DFT results

Within r2SCAN+rVV10, InAl2P3 in Cc is found to have a theoretical smallest direct band-gap energy E_g,dir of 2.09 eV. the (110) cubic Zr3Zn2O surface in P4_132 was studied in r2SCAN meta-GGA, where its work function Φ equals 3.60 eV. Within r2SCAN+U, Co36O37 in Cm is found to have a formation enthalpy of -1.17 eV per atom. The (0001) surface of MgZr4C3 in R-3m was studied in the study of adsorption in HSE06+D4 (starting from r2SCAN's structures), where its adsorption energy of hydrogen from HSE06 with the D4 dispersion correction equals -1.61 eV, its adsorption energy of sulfur from HSE06 with the D4 dispersion correction equals -4.25 eV and its ΔE_H* − ΔE_S* at the HSE06-D4 level equals 2.64 eV. monoclinic La12NbSb3O28 in C2/m was studied in r2SCANh, where its atomic volume equals 14.9 A^3/atom. Within r2SCAN meta-GGA, η-Ti3Cu3O is found to have an elongation of the Wulff shape of 1, a particle flatness (Wulff model) of 1, a weighted surface energy γ̄ (Wulff shape) of 1.969 J/m^2, a formation energy of a 5 nm nanoparticle of -0.726 eV per atom and an equilibrium morphology sphericity of 0.98. the (101) orthorhombic W2Si surface in Fddd was studied in PET-MAD, on structures that it relaxed and DFT didn't (remark: on (101), with the saddle 0.49 eV below the gas), where its E_a(H2O(g) dissociative adsorption, MLIP//MLIP) equals 0.00 eV. Within r2SCAN meta-GGA, triclinic Fe7Al12 in P-1 is found to have a calculated density of 4.61 g cm⁻³, a decomposition energy ΔE_d (compound minus competing phases) of 26 meV per atom, a cohesive energy of 4.22 eV per atom and a DOS at the Fermi level of 0.38 per eV per atom. the (10-11) rhombohedral Sc2Co3Al surface in R-3m was studied in r2SCAN+rVV10, where its work function Φ equals 2.75 eV. ZrTiSi2 in Pmn21 was studied in r2SCAN meta-GGA, where its incompressibility equals 151 GPa. Within HSE06 hybrid DFT, monoclinic Ca3GeBr2 in C2/m is found to have a theoretical bandgap energy of 0.92 eV. the (301) tetragonal Pr2MgSi2 surface in P4/mbm was studied in r2SCAN meta-GGA, where its E_surf equals 1.23 J/m^2. cubic La3NI3 in I4_132 was studied in r2SCAN+rVV10, where its net magnetization equals 0.00 μ_B/atom. the (001) tetragonal Zr3O4Te2 surface in I4/mmm was studied in r2SCAN meta-GGA, where its ionization potential (IP) equals 5.56 eV. Within r2SCAN+rVV10, orthorhombic FeSb2 in Pnnm is found to have a maximum on-site magnetic moment of 1.98 μ_B, a μ_0M_s of 0.00 T, an absolute value of the spin polarization at E_F of 0.00 % and an energetic preference for ferromagnetism over the lowest-lying alternative ordering of -6.8 meV per magnetic atom. Within r2SCAN meta-GGA, K2CuP4O12 in Cc (remark: the magnetic order is undecided) is found to have a net magnetization of 0.05 μ_B/atom. rhombohedral Ag8Ga7MoO16 in R-3m was studied in HSE06 hybrid DFT, where its calculated density equals 7.19 g cm⁻³ and its decomposition energy ΔE_d (compound minus competing phases) equals 103 meV per atom. orthorhombic Li2CdSiS4 in Pmn2_1 was studied in r2SCAN meta-GGA, where its atomic volume equals 20.6 A^3/atom. Within r2SCAN meta-GGA, the (11-22) hexagonal Zr5TiN6 surface in P6_3/mcm is found to have an E_surf of 2.07 J/m^2. Within r2SCAN+rVV10, without spin-orbit coupling, at 300 K, kesterite-type Cu2MgSnSe4 is found to have an electron density-of-states effective mass of 0.07 m₀ and a m*_DOS,h of 1.66 m₀. Within r2SCAN+rVV10, monoclinic Sr2DyRuO6 in C2/m (remark: 4f moments left out) is found to have a maximum on-site magnetic moment of 1.59 μ_B, a μ_0M_s of 0.00 T and an energetic preference for ferromagnetism over the lowest-lying alternative ordering of -42 meV per magnetic atom. When Sr2DyRuO6 (P21/c) is measured, the ordered moment is 4.92 μB (for Dy, give or take 0.1, at a low temperature, by neutron diffraction, on a powder). Within r2SCAN+U, monoclinic FeZr7Mo8O32 in C2 is found to have a calculated density of 6.49 g cm⁻³ and a decomposition energy ΔE_d (compound minus competing phases) of 65 meV per atom. orthorhombic SrNiIn4 in Cmcm was studied in r2SCAN meta-GGA, where its calculated density equals 7.13 g cm⁻³, its decomposition energy ΔE_d (compound minus competing phases) equals 15 meV per atom, its cohesive energy equals 3.06 eV per atom and its DOS at the Fermi level equals 0.37 per eV per atom. Within r2SCAN meta-GGA, monoclinic Pb3(BO3)2 in C2/m is found to have an energy separation to the next band at the valence band maximum of 0.83 eV. Within HSE06 hybrid DFT, LiNbO3-type MgSnO3 is found to have a theoretical bandgap energy of 4.14 eV. In the lab, MgSnO3 (phase not stated) shows an optical gap of 3.38 eV (film, direct allowed, spray-deposited from 1:1 Mg:Sn solution, annealed at 500 C, Tauc plot). ZnSnAsP in Cc was studied in r2SCAN+rVV10, where its formation enthalpy equals -0.26 eV per atom. Within r2SCAN meta-GGA, the (11-20) rhombohedral MnNi4Al3 surface in R-3m is found to have a work function Φ of 4.78 eV. tetragonal ScPd15Cu4 in P4/mmm was studied in revTPSS, where its formation enthalpy equals -0.21 eV per atom. monoclinic Rb2CO3 in P2_1/c was studied in r2SCAN meta-GGA, where its theoretical bandgap energy equals 4.13 eV. Within r2SCAN+rVV10, monoclinic K3Nb2S11 in C2/c is found to have an incompressibility of 18 GPa. the (011) orthorhombic Sr3Ni2Ga9 surface in Immm (different surface termination, without spin polarization) was studied in r2SCAN+rVV10, where its E_surf equals 0.91 J/m^2. monoclinic AgGaOS in P2_1/c was studied in HSE06 hybrid DFT, where its theoretical bandgap energy equals 1.92 eV.